First-principles data

- chalcopyrite AgInS2, [100]–[001] shear strain: +3%: r2SCAN+D3(BJ) computed band gap E_g 0.84 eV [expt.: unstrained AgInS2 (chalcopyrite, I-42d): band gap 1.9 eV (direct, at unspecified low temperature, electroreflectance)]
- Li2Ta2SeS3 (space group P3m1, no. 156): PET-OMat-S (machine-learned potential) (remark: without LO-TO splitting) highest Γ-point phonon frequency 365 cm^-1
- TaNb2Au6 (space group R-3m, no. 166): optB88-vdW N(E) within ~0.2 eV of E_F 0.315 states/eV per atom
- WFe2Ni (space group P4/mmm, no. 123), at p = 2.5 GPa: GGA-PBEsol (remark: without LO-TO splitting) highest Γ-point phonon frequency 274 cm^-1
- Cu2HgSiS4 (space group Pc, no. 7): GGA-PBEsol (remark: without LO-TO splitting) highest Γ-point phonon frequency 504 cm^-1
- cubic CaSiO3 perovskite (space group Pm-3m), +1.5% biaxial strain in the (110) plane: rigid-ion Morse (force field) cell volume per atom 9.9 Å3/atom [expt.: unstrained CaSiO3 (P-1): volume 12.56 Å³/atom (diffraction)]
- Hf2PtSe4Te2 (space group Cm, no. 8): r2SCAN+D3(BJ) E_form -0.97 eV/atom
- Ag3InCu2Sn2 (space group Amm2, no. 38): HSE (remark: doubtful: it relaxed to a cell whose proportions differ from the given one's by over 8%) N(E) within ~0.2 eV of E_F 0.230 states/eV per atom
- WRh (space group P4/mmm): RPA@r2SCAN E_form -0.15 eV/atom
- CdRhNiPb (space group F-43m): DFT-LDA lowest optical phonon frequency at Γ (imaginary shown as negative) 92.85 cm^-1
- CaAuLi (space group Imm2, no. 44): BEEF-vdW cell volume per atom 23.5 Å3/atom
- In5AlN6 (space group Pmm2, no. 25): r²SCAN lowest optical phonon frequency at Γ (imaginary shown as negative) 68.12 cm^-1, lattice thermal conductivity at 300 K, averaged over x, y and z 51.24 W/mK, mean κ_lat of the monoisotopic crystal at T = 300 K 51.56 W/mK
- Hg3Ag (space group Cmmm): HISS N(E) within ~0.2 eV of E_F 0.243 states/eV per atom, Fermi-surface average of v_F 12.92 10⁵ m/s
- beta-Ge3N4: M06-SX computed band gap E_g 4.31 eV
- GaSc2Al2N5 (space group C2, no. 5): HSE mean nearest-neighbour (NN) distance of aluminum for a coordination number of 4 1.907 Å, mean nearest-neighbour (NN) distance of scandium for a coordination number of 4 2.084 Å
- Ta8MnMo (space group P-1, no. 2): HSE E_form 0.05 eV/atom
- Ca2RhCuN (space group P4/mmm, no. 123): PET-OMat-S (machine-learned potential) elastic modulus C44 26.41 GPa, Hill-averaged Poisson ratio 0.268, longitudinal acoustic velocity (polycrystalline average) 5.296 km s⁻¹, aggregate shear-wave velocity V_S 2.984 km s⁻¹, θ_D^el 371.7 K
- CaLa2SnO6 (space group R3, no. 146): MACE-MPA-0 (machine-learned potential) G_VRH 50.92 GPa, E_VRH 130.2 GPa, elastic modulus C11 199.6 GPa, elastic modulus C12 95.22 GPa, elastic modulus C13 55.25 GPa, elastic modulus C33 118.2 GPa
- Mg2AuAg (space group Fm-3m, no. 225): DFT-LDA cell volume per atom 16.8 Å3/atom
- MgRuIrAl (space group F-43m): PET-OMat-S (machine-learned potential) B_0 174 GPa
- AgIn5S8 (space group P-42m, no. 111): mTASK direction-averaged hole mass m_h (harmonic mean) 1.538 m_e
- MoV3C4 (space group Pmm2): r²SCAN E_form 0.06 eV/atom
- V2AlC (space group R-3m, no. 166): rVV10 cell volume per atom 12.4 Å3/atom
- AgCd2GaS4 (space group I-42m): PET-OMat-S (machine-learned potential) elastic modulus C44 24.88 GPa, Hill-averaged Poisson ratio 0.349, longitudinal acoustic velocity (polycrystalline average) 4.193 km s⁻¹, aggregate shear-wave velocity V_S 2.019 km s⁻¹, θ_D^el 233.9 K
- Cd2Hg3Zn3Se8 (space group P3m1): r²SCAN (remark: doubtful) κ_ph ∥ c at 300 K 0.405 W/mK
- SrIrZn2 (space group R3m, no. 160), -1.5% (0001) biaxial strain: HSE12s computed band gap E_g 0.00 eV
- Ru2Ir (space group P6_3/mmc, no. 194): WC N(E) within ~0.2 eV of E_F 0.813 states/eV per atom
- Mg3ZnO4 (space group R-3m): DFT-LDA computed direct band gap 3.243 eV
- Re4S4Te3Se (space group R3m, no. 160): GGA-PBEsol cell volume per atom 20.4 Å3/atom
- Ti2TaNbGe2 (space group P-4m2, no. 115): r²SCAN ρλ along the c-axis 20.85 10⁻¹⁶ Ω m²
- Cr3PtN (space group Pm-3m, no. 221): GGA-PBEsol cell volume per atom 10.9 Å3/atom
- Ca2Cu2PAs (space group P-6m2, no. 187), -1.6% uniaxial deformation along [1-100]: MACE-MPA-0 (machine-learned potential) ΔE vs. the undeformed cell 2.040 meV/atom, applied uniaxial stress (σ > 0 for tension) -2.101 GPa